Calculated properties

Q: What does PET-OMat-S (machine-learned potential) give for Ti3Mo3CN2 (P31m, trigonal) (remark: without LO-TO splitting)?
A: The ω_max(Γ) is 652 cm^-1.

Task: estimate the PBEsol result for AlScPt2Ga2 (P-3m1, trigonal) (on the lattice of MgScPt2Ga2).
Answer: N(E) within ~0.2 eV of EF 0.425 states/eV per atom

Task: estimate the HSE06 result for InSbF6 (C2/m, monoclinic) (remark: doubtful: it includes the strain energy of another functional's geometry).
Answer: E_f -2.46 eV/atom

Task: estimate the PBEsol result for α-tungsten trioxide (P4/ncc, tetragonal) (-1.5% uniaxial strain along [001]) (remark: doubtful: the cell's symmetry or starting geometry may have kept it from a lower structure).
Answer: hole effective mass mh* harmonically averaged over directions 1.645 m0, median ħω of optical transitions 4.124 eV and ΔE vs. the undeformed cell 2.222 meV per atom

Task: estimate the PBEsol result for MgCdZnSe3 (P6_3mc, hexagonal).
Answer: atomic volume 25.5 Å³/atom

Task: estimate the DSH result for GeClBr (C2/m, monoclinic) (at 2 GPa).
Answer: computed band gap 3.60 eV

Task: estimate the HSE06 result for CaGe2O5 (P-1) (at 12 GPa).
Answer: volume change -7.735 %

Q: What does r2SCAN give for PbMg2Se2Te (Immm)?
A: The effective mass of electrons is 0.32 m0.

Task: estimate the non-SCC DFTB+LJ (tight binding) result for C18H12F4 (P-1, triclinic) (remark: doubtful).
Answer: hole effective mass mh* harmonically averaged over directions 3.292 m0

Measurements on CdO (halite, Fm-3m) find a bulk modulus of 148 GPa (static compression).
Q: What does PBEsol give for zinc-blende cadmium oxide?
A: The K0 is 105 GPa.

Task: estimate the r2SCAN result for B2 CuTi (Pm-3m).
Answer: K0 138 GPa

As measured, unstrained ScOs2 (P63/mmc) has a band gap of 0 eV (a metal, no gap).
Task: estimate the PBEsol+SOC result for ScOs2 (Fd-3m, cubic) (on the lattice of NpOs2).
Answer: computed band gap 0.00 eV

Q: What does vdW-DF3-opt2 give for Ba2ZnSeO6 (Fm-3m, cubic)?
A: The lowest zone-centre optic mode frequency (negative when imaginary) is 131.5 cm^-1.

Task: estimate the r2SCAN result for LuScTa2N4O2 (Fmm2, orthorhombic).
Answer: mass density 9.306 g/cm3, mean nearest-neighbour distance 2.041 Å, lattice constant a 7.616 Å, b-axis lattice constant 7.690 Å, c 8.163 Å and average of the 8 shortest interatomic distances from the Sc site 2.562 Å

Measurements on CuSeO3 (Pnma) find a saturation moment per atom of 0.14 μB (powder, magnetometry).
Q: What does PBEsol give for CuSeO3 (P21/m)?
A: The net spin moment is 0.09 Bohr magnetons per atom.

Task: estimate the r2SCAN result for La2Sn2O7 (Fd-3m) (+0.75% shear strain between [001] and [110]).
Answer: ΔE vs. the undeformed cell 0.208 meV per atom and τ_shear 0.681 GPa

Q: What does r2SCAN+D3(BJ) give for C14H8S6 (P2_1/c, monoclinic) (at 1 GPa)?
A: The hole effective mass mh* harmonically averaged over directions is 1.965 m0.

Task: estimate the PBEsol result for VTiSi4 (F222, orthorhombic) (-3% biaxial strain in the (001) plane).
Answer: N(E) within ~0.2 eV of EF 0.346 states/eV per atom, ΔE vs. the undeformed cell 30.64 meV per atom and average of the two in-plane principal stresses (tension taken as positive) -13.38 GPa

Task: estimate the rVV10 result for ZnNi5 (Cmmm, orthorhombic).
Answer: lowest zone-centre optic mode frequency (negative when imaginary) 160.8 cm^-1

Task: estimate the PET-OMat-S (machine-learned potential) result for Sn2BiSbS5 (Cmc21).
Answer: lowest zone-centre optic mode frequency (negative when imaginary) -25.19 cm^-1

Task: estimate the PBEsol result for Ta7Co (Pm-3, cubic) (+1.5% biaxial strain in the (001) plane, other dimensions held).
Answer: N(E) within ~0.2 eV of EF 1.018 states/eV per atom, ΔE vs. the undeformed cell 11.05 meV per atom and average of the two in-plane principal stresses (tension taken as positive) 6.875 GPa

Q: What does mBEEF give for Co3Pd (P-6m2, hexagonal)?
A: The net spin moment is 1.42 Bohr magnetons per atom.

Q: What does r2SCAN give for InGa6N7 (R3m, rhombohedral) (-1.5% uniaxial strain along [1-100])?
A: The average Poisson strain is 0.393 %.

Task: estimate the HSE06 result for MgCd3Te4 (P-4m2, tetragonal).
Answer: computed band gap 1.97 eV

Q: What does PBEsol give for B2 ruthenium aluminide (Pm-3m, cubic) (-0.8% biaxial strain in the (110) plane)?
A: The N(E) within ~0.2 eV of EF is 0.761 states/eV per atom, the average vF is 5.749 10⁵ m/s, the ΔE vs. the undeformed cell is 2.321 meV per atom and the average of the two in-plane principal stresses (tension taken as positive) is -3.595 GPa.

Task: estimate the HSE06 result for CaLuCuS3 (Cmcm, orthorhombic) (on the lattice of CaScCuS3).
Answer: computed band gap 2.15 eV

Q: What does HSE06 give for ZnPb4Se5 (R-3m)?
A: The computed band gap is 0.56 eV.

Q: What does r2SCAN give for GeTiO3 (P4mm, tetragonal) (at 12 GPa)?
A: The computed band gap is 1.76 eV.

Experimentally, CrPt3 (Pm-3m) has a volume of 14.52 Å³/atom (diffraction).
Q: What does OFR2 give for CrPt3 (P6_3/mmc, hexagonal) (spins parallel)?
A: The atomic volume is 14.6 Å³/atom.

Q: What does PET-OMAD-S (machine-learned potential) give for YGaN2 (P3m1, trigonal)?
A: The lowest zone-centre optic mode frequency (negative when imaginary) is 56.02 cm^-1.

When ZnTe (P63mc) is measured, the band gap is 2.3 eV (nanostructure, micro-photoluminescence of single nanowires at room temperature).
Task: estimate the AM05 result for wurtzite zinc telluride (-1% uniaxial strain along [11-20]).
Answer: computed min. direct gap 1.257 eV

Q: What does PBEsol give for Rb2AuBi (Cmcm)?
A: The mass density is 6.272 g/cm3, the mean nearest-neighbour distance is 3.147 Å, the lattice constant a is 11.14 Å, the b-axis lattice constant is 7.900 Å, the c is 6.942 Å and the average of the 15 shortest interatomic distances from the Rb site is 4.061 Å.